Simulation summary

[BEEF-vdW] Hg4Se3Te [Amm2]: ω_max(Γ) of the simulation cell = 147.8 1/cm
[DFT-r2SCAN] Ti₃Pt₃Ge₂Si [P3m1, #156]: heat of formation = -1.01 eV/atom
[DFT-PBEsol] GaAl₄N₂P₃ [I4̄m2, #119] (remark: without LO-TO splitting): highest Γ-point phonon frequency = 581 1/cm
[DFT (LDA)] BaSrW₂O₈ [I4̄, #82]: cell volume per atom = 14.8 A^3/atom
[HSE06+D3] rhombohedral tungsten disulfide, -1.6% [11̄00] uniaxial strain (remark: without LO-TO splitting): highest Γ-point phonon frequency = 460 1/cm [measured: WS2 (P63/mmc): highest zone-centre phonon 438 cm⁻¹ (at 300 K, by infrared reflectance, on a pressed pellet)]
[evGW@r²SCAN] LiMgP [R3̄m, #166]: calculated bandgap energy = 2.86 eV [measured: LiMgP (cubic MgAgAs type (C1b, half-Heusler), F-43m): band gap 2.3 eV (powder, 300 K, UV-Vis diffuse reflectance)]
[r²SCAN-L] cadmium metastannate [P2₁/m, #11]: cell volume per atom = 15.3 A^3/atom
[rVV10] gallium telluride [R3̄m, #166], +1.5% [112̄0] uniaxial strain, lateral dimensions fixed (remark: without LO-TO splitting): highest Γ-point phonon frequency = 263 1/cm [measured: unstrained GaTe (C2/m): highest zone-centre phonon 284 cm⁻¹ (Raman scattering)]
[PET-MAD-S 1.6 (machine-learned potential)] ScPt₂Zn [I4/mmm, #139]: minimum optical phonon frequency ω_min at the Γ point (imaginary modes negative) = 94.18 1/cm
[DFT (LDA)] Ag4Cu [Immm]: density of electronic states g(E) within roughly 0.2 eV on either side of the Fermi level = 0.260 states/eV per atom
[DFT-HSE06] HfAlC2 [P4/mmm], -2.4% uniaxial strain along [001]: density of electronic states g(E) within roughly 0.2 eV on either side of the Fermi level = 0.509 states/eV per atom, mean Fermi speed = 4.878 10⁵ m/s, ΔE vs. the undeformed cell = 7.913 meV atom⁻¹, uniaxial tensile stress (negative in compression) = -9.141 GPa
[DFT-PBEsol] AgPtCuAl [Pmmm]: cell volume per atom = 14.2 A^3/atom
[HSE06+BSE] GaAl₃N₄ [C2/m, #12], at 4 gigapascals: refractive index at 589 nm including excitonic effects = 2.377
[AM05] Ti₂InN [R3m, #160], with the lattice vectors of Hf₂InN: density of electronic states g(E) within roughly 0.2 eV on either side of the Fermi level = 0.602 states/eV per atom, mean Fermi speed = 2.724 10⁵ m/s
[DFT-r2SCAN] AcLaTl₂Se₂S₂ [P2/m, #10], [010], [100] shear strain component = +0.75%: avg. NN distance rNN = 3.051 Å, shortest bond length from Ac to its first coordination sphere = 3.000 Å, largest Ac–ligand distance in the first coordination shell = 3.108 Å
[PET-OMat-S (machine-learned potential)] RhCo₃Al₄ [P4/mmm, #123]: incompressibility = 178 GPa
[PBE0] Pt2Cl5F3 [Cm]: calculated bandgap energy = 2.70 eV
[DFT-PBEsol] YInAl₂N₄ [I4̄, #82], (001) plane strained biaxially by +1.5%: calculated minimum direct band gap = 2.077 eV
[DFT (LDA)] double perovskite Ba₂ScNbO₆ [Fm3̄m, #225]: calculated bandgap energy = 2.64 eV
[DFT (LDA)] Al₃BP₃Sb [P3m1, #156]: cell volume per atom = 19.6 A^3/atom
[DD-r²SCANH] vanadium(V) oxide [P1̄, #2], -2% [100] uniaxial strain: calculated bandgap energy = 3.62 eV [measured: unstrained V2O5 (orthorhombic layered (Pmmn)): optical gap 2.3 eV (single crystal, 300 K, transmission EELS)]
[DFT (LDA)] 4H-tin disulfide, at 1.5 gigapascals: cell volume per atom = 20.8 A^3/atom
[DFT-PBEsol] TiAlB₄ [P6/mmm, #191], 2/2 superlattice: phonon-induced electrical resistivity parallel to the basal plane at 300 K = 9.946 uOhm cm, e-ph resistivity at 300 K (I ∥ c) = 17.39 uOhm cm, electron-phonon coupling strength λ = 0.314, electron mean free path at 300 K = 14.52 nm
[DFT (LDA)] ZrAuIn2 [P4/mmm]: density of electronic states g(E) within roughly 0.2 eV on either side of the Fermi level = 0.400 states/eV per atom, mean Fermi speed = 5.880 10⁵ m/s
[HISS] Sc2CuPdAl2 [C2/m]: calculated bandgap energy = 0.00 eV
[DFT-PBEsol] YRhH₆ [R3̄m, #166] (remark: without LO-TO splitting): highest Γ-point phonon frequency = 1999 1/cm
[rev-vdW-DF2] h-boron nitride [P6₃/mmc, #194], +1% [112̄0] uniaxial strain, lateral dimensions fixed: calculated minimum direct band gap = 4.511 eV [measured: BN (hexagonal (layered), P63/mmc): smallest direct gap 6.42 eV (film, 300 K, photocurrent excitation spectroscopy)]
[DFT (LDA)] Cd₂SnGeN₄ [I4̄, #82]: cell volume per atom = 13.7 A^3/atom
[DFT-PBEsol] InGa3As3P [Pm]: cell volume per atom = 23.3 A^3/atom
[DFT-HSE06] Zr₆NiGa₂ [P6̄2m, #189], at 4 gigapascals: calculated bandgap energy = 0.00 eV
[PET-OMat-S (machine-learned potential)] Ta₂WMoAs₄ [Amm2, #38] (remark: without LO-TO splitting): highest Γ-point phonon frequency = 271 1/cm
[MACE-MPA-0 (machine-learned potential)] YAgTe₂ [P2/m, #10]: heat of formation = -0.95 eV/atom